Calculated properties

AgCd2AlS4 (101) (I-42m) by DFT-r2SCAN -> surface energy 0.5 J/m2
Cu(IO3)2 (P21) by harmonic phonons (r²SCAN+U+rVV10, with PBEsol+U's Born charges) -> lowest optical phonon at Γ (negative if imaginary) by r2SCAN+U 72 cm⁻¹, highest phonon at Γ without the LO shift by r2SCAN+U 803 cm⁻¹, lowest phonon among the waves that double the cell (negative if imaginary) by r2SCAN+U 41 cm⁻¹, top of the phonon spectrum by r2SCAN+U 809 cm⁻¹, mean phonon frequency by r2SCAN+U 341 cm⁻¹, ratio of the lowest phonon gap's upper edge to its lower (1 if there is no gap) by r2SCAN+U 1.08
Hf6NiTe2 (P-62m) by Ziman's formula (on r²SCAN's electron-phonon coupling, with PBEsol's spin-orbit correction) -> rise of the phonon-limited resistivity with temperature at 300 K in r2SCAN, with any correction for spin-orbit coupling 0.352 % per K
InZr2Te4 (C2/m) by DFT-r2SCAN -> energy of formation -0.9 eV/atom
TiPt4Zn3 (Pmma) by DFT-r2SCAN -> density 14.66 g/cm³, energy above competing phases 12 meV/atom, cohesive energy 4.74 eV/atom, states at Fermi level 0.28 per eV per atom
MgAl2GeN4 (Pmn21) by DFT-r2SCAN -> volume 11 Å³/atom
Sc2RuIn (P4/mmm) by DFT-r2SCAN -> density 6.57 g/cm³, energy above competing phases -30 meV/atom, cohesive energy 4.84 eV/atom, states at Fermi level 0.31 per eV per atom
CaCu3Mn2Ru2O12 (C2/m) by DFT-r2SCAN -> bulk modulus 217 GPa
SmTh3N4 (310) (Pm-3m) by DFT-r2SCAN -> surface energy 1.5 J/m2
Ca4Cu2O7 (P21/c) by r²SCAN+U -> energy of formation -2.3 eV/atom
chalcopyrite-type ZnGeP2, temperature: 300 by DFT-PBEsol -> lattice thermal conductivity in its best direction at 300 K by the Boltzmann equation in PBEsol 40.74 W/(m K), mean lattice thermal conductivity with one isotope of each element at 300 K by the Boltzmann equation in PBEsol 45.02 W/(m K), share of the heat-carrying phonons' scattering that is by four-phonon collisions at 300 K by the Boltzmann equation in PBEsol 12.0 %, free path beyond which half of the heat is carried at 300 K by the Boltzmann equation in PBEsol 440.8 nm, lattice thermal conductivity along a at 300 K by the Boltzmann equation in PBEsol 40.74 W/(m K), lattice thermal conductivity along b at 300 K by the Boltzmann equation in PBEsol 40.74 W/(m K); vs measured: thermal conductivity = 35 W/(m K) (in the basal plane, 300 K)
InTe5 (Cm) by r²SCAN+rVV10 -> density 6.66 g/cm³, energy above competing phases 97 meV/atom, cohesive energy 2.61 eV/atom, states at Fermi level 0.62 per eV per atom